Calculated properties

When BaCaMgWN4 (space group P21/c) (temperature: 300, mass of: Ca, mass: 138.9) is calculated with Boltzmann equation in PET-OMat, on a structure that the potential relaxed and DFT didn't, with Ca's mass set to 138.9, the average lattice thermal conductivity at room temperature from the Boltzmann transport equation (machine-learned potential, mass of one element changed) is 1.42 W/(m K), the maximum directional κ_lat at room temperature from the phonon BTE with an ML potential and an artificial mass for one element is 1.67 W/(m K), the Boltzmann-transport lattice thermal conductivity κl along the poorest-conducting direction at room temperature from a machine-learned force field after mass substitution on one element is 1.14 W/(m K), the ratio of κph along the most conductive direction to that along the least conductive at room temperature with one element assigned a different mass (Boltzmann transport, ML force field) is 1.47, the average isotopically pure lattice thermal conductivity at room temperature (BTE, machine-learning potential, atomic mass of one element changed) is 1.43 W/(m K) and the average fractional linewidth Γ/ω at room temperature from the ML-potential phonon BTE with a fictitious mass for one atomic species is 3.00 %.
We ran r²SCAN+rVV10 on ThBiNSe2 (space group P4/nmm, tetragonal) (temperature: 300) and found that its c-axis lattice thermal conductivity at room temperature from the Boltzmann transport equation with r2SCAN is 0.58 W/(m K).
When MgHfB2O6 (space group R-3, rhombohedral) is calculated with r²SCAN+rVV10, the theoretical energy band gap is 5.5 eV.
We ran hybrid DFT (HSE06) on Pb3GeTe3S (space group R3m, rhombohedral) and found that its theoretical energy band gap is 0.7 eV.
When chlorine monofluoride (space group I4mm, tetragonal) is calculated with hybrid DFT (HSE06), the theoretical minimum direct energy gap is 4.42 eV.
We ran DFT (r2SCAN) on BeMn2B (space group Amm2, orthorhombic) and found that its total magnetic moment per atom is 1.2 μ_B/atom.
When NaVW2S6 (space group P63/mcm) is calculated with r²SCAN+rVV10, the theoretical energy band gap is 1.3 eV.
When Nb6SnBaRb6O21 (space group R3, rhombohedral) is calculated with DFT (r2SCAN), the rigidity modulus is 48 GPa and the Young's modulus (Y) is 126 GPa.
When zinc germanium phosphide(3 2 0) surface (space group Pna21, orthorhombic) is calculated with DFT (r2SCAN) (remark: may be polar), the γ_surf is 0.8 J/m².
We ran PBEsol, with the gap widened to HSE06's on zinc-blende aluminum arsenide (space group F-43m, cubic) (carriers: electrons) and found that its optical dielectric constant ε∞ with the gap opened to match HSE06 is 8.4 and its static dielectric constant ε0 with a scissor correction to the HSE06 gap is 10.4.
We ran DFT (r2SCAN) on Sc2GeN (space group P63/mmc, hexagonal) and found that its total magnetic moment per atom is 0.0 μ_B/atom.
We ran DFT (r2SCAN) on the (331) surface of Dy2RhCu (space group Fm-3m) and found that its E_vac − EF is 3.2 eV.
We ran DFT (r2SCAN) on Er4Pt3Ga (space group Pmm2) (remark: 4f moments left out) and found that its total magnetic moment per atom is 0.0 μ_B/atom.
When ordered GeSe0.5S0.5 (space group Pmc21, orthorhombic) is calculated with strained cells' levels (r²SCAN, without spin-orbit coupling), the deformation potential Ξ of the conduction band is 5.4 eV.
When TaCrLu2O7 (space group Imma, orthorhombic) is calculated with r²SCAN+U, the cell volume per atom is 12 A^3/atom.
We ran r²SCAN+rVV10 on Zn2HgSbI3 (space group Pmm2, orthorhombic) and found that its E_form is -0.4 eV/atom.
When (BF3)(CF4)2(SeF4) (space group P1) (gap: G0W0) is calculated with G0W0@r²SCAN, the theoretical lowest direct QP bandgap (G0W0, before subtracting the exciton binding energy) is 9.98 eV.
We ran hybrid DFT (HSE06) on titanium monoselenide (space group P63mc, hexagonal) and found that its cell volume per atom is 25 A^3/atom. Experimentally, TiSe (P63/mmc) has a volume of 17.06 Å³/atom (diffraction).
When ordered Cs0.5Rb0.5IrTaO6 (space group Imm2, orthorhombic) is calculated with DFT (r2SCAN), the E_form is -1.9 eV/atom.
When NiMnSi4 (space group P4/mmm, tetragonal) is calculated with DFT (r2SCAN), the cell volume per atom is 13 A^3/atom.
We ran anisotropic Eliashberg theory in r²SCAN on MoB (space group Pnma) (spin-orbit: if heavy) and found that its Tc (anisotropic Eliashberg, r2SCAN, any SOC correction included) is 13.8 K.
We ran DFT (r2SCAN) on Co4Mn19Se14 (space group P-4m2) and found that its cell volume per atom is 22 A^3/atom.
We ran DFT (r2SCAN) on Hf5CN4 (space group I4/m, tetragonal) and found that its rigidity modulus is 179 GPa and its Young's modulus (Y) is 441 GPa.
We ran DFT (r2SCAN) on Au7Pd5 (space group Immm, orthorhombic) and found that its crystallographic density Dx is 16.14 g/cm^3, its energy above the convex hull of competing phases is 3 meV/atom, its energy of cohesion is 3.81 eV/atom and its DOS at EF is 0.32 per eV per atom.
When TaMg3O2N2 (space group P4/mmm, tetragonal) is calculated with DFT (r2SCAN), the photon-energy span of the optically clear window above the lowest-lying plasmon mode is 0.89 eV, the spectral bandwidth of optical hyperbolicity is 0.20 eV, the CIELAB chroma is 66, the color coordinate L* is 55, the CIELAB red–green component is 46 and the CIE b* is 48.
When Ga2SrSi2As2 (space group R-3m, rhombohedral) is calculated with r²SCAN+rVV10, the E_form is -0.5 eV/atom.
When Ta2SrSi4O14 (space group Cm, monoclinic) (gap: HSE06, wavelength: 589, thickness: 500) is calculated with an independent-particle absorption spectrum (r²SCAN, shifted to HSE06's gap), the theoretical optical absorption edge minus bandgap is 0.10 eV, the n(589 nm) is 1.74 and the birefringence at a wavelength of 589 nm is 0.096.
When tin(II) telluride (space group P63/mmc, hexagonal) is calculated with r²SCAN+rVV10, the crystallographic density Dx is 6.37 g/cm^3, the energy of cohesion is 3.23 eV/atom and the DOS at EF is 0.019 per eV per atom. In experiments on SnTe (Fm-3m), the density is 6.48 g/cm³ and the cohesive energy is 568 kJ/mol (heats of formation).
We ran r²SCAN+rVV10 on ordered RbBaSb0.5P0.5 (space group Cmm2, orthorhombic) and found that its E_form is -0.9 eV/atom.
When delafossite RhCuO2 (space group R-3m, rhombohedral) (temperature: 300) is calculated with r²SCAN+U, the largest eigenvalue of κ_lat (r2SCAN+U, phonon BTE, T = 300 K) is 76.39 W/(m K), the directionally averaged isotopically pure lattice thermal conductivity κ_lat at room temperature from the Boltzmann transport equation with r²SCAN+U is 75.46 W/(m K), the relative weight of four-phonon processes in the scattering of heat-conducting phonons at room temperature (r2SCAN+U Boltzmann transport) is 20.8 %, the Λ50 (r2SCAN+U phonon BTE, 300 K) is 82.4 nm, the κph,a (300 K, r2SCAN+U BTE) is 76.39 W/(m K) and the lattice contribution to the thermal conductivity along b at room temperature (Peierls–Boltzmann equation, r2SCAN with a Hubbard U correction) is 76.39 W/(m K).
When VB2O5 (space group Amm2, orthorhombic) is calculated with r²SCAN+U, the cell volume per atom is 10 A^3/atom.
We ran PBEsol, with HSE06's band energies on stannite-type copper zinc silicon selenide (carriers: electrons) and found that its acoustic phonon contribution to electron resistivity (to the nearest 5%) is 0.00 % and its conduction-band density-of-states mass from the HSE06 band structure is 0.15 m0.